LAK predicts that Nb2AlC MAX phase (P6_3/mmc) has an a of 3.126 Å and a lattice constant c of 14.034 Å. As measured, Nb2AlC (P63/mmc) has a = 3.1, c = 13.8 Å (MAX phase). r2SCAN+D3 gives phenakite (beryllium orthosilicate) an a of 12.430 Å and a lattice constant c of 8.219 Å. As measured, it has a = 12.472, c = 8.252 Å (phenacite). r2SCANh predicts that NaLiHSiB3O8 (P21/c) has an a of 6.731 Å, a unit cell dimension b of 13.775 Å, a lattice constant c of 7.657 Å and a lattice parameter β of 124.17 °. B3LYP gives CsTa3O6(SeO3)2 (P-3m1) an a of 5.584 Å and a lattice constant c of 11.050 Å. Measurements on it find a = 5.515, c = 10.571 Å (293 K, diffraction). DFT (PBE) predicts that vysotskite (palladium monosulfide) has an a of 6.511 Å. When it is measured, a = 6.441, c = 6.619 Å (295 K, powder X-ray diffraction). PBE0 predicts that GdN (Fm-3m) has an a of 4.979 Å. Measurements on it find a = 4.999 Å. rev-vdW-DF2 gives PrFe4P12 (Im-3) an a of 7.806 Å. In experiments on it, a = 7.813 Å (diffraction). r2SCANh predicts that AuCu3-type TmPt3 has an a of 4.043 Å. In experiments on it, a = 4.04 Å (diffraction). r2SCAN+D4 gives corrosive sublimate (Pnma) an a of 12.737 Å, a unit cell dimension b of 5.930 Å and a lattice constant c of 4.317 Å. Measurements on HgCl2 (Pnma) find a = 12.776, b = 5.986, c = 4.333 Å (on the paper's own axes). DFT (r2SCAN) predicts that Zn3In2S6 (P3m1) has an a of 3.877 Å and a lattice constant c of 18.250 Å. In experiments on Zn3In2S6 (P3m1), a = 3.87, c = 18.9 Å (diffraction). revTPSS predicts that SiI4 (Pa-3) (remark: it relaxed far from the starting structure) has an a of 14.134 Å. Measurements on it find a = 11.99 Å (cubic, X-ray diffraction). optB86b-vdW predicts that dicalcium germanide (Pnma) has an a of 7.529 Å, a unit cell dimension b of 4.817 Å and a lattice constant c of 8.962 Å. In the lab, it shows a = 7.734, b = 4.834, c = 9.069 Å (diffraction, on the paper's own axes).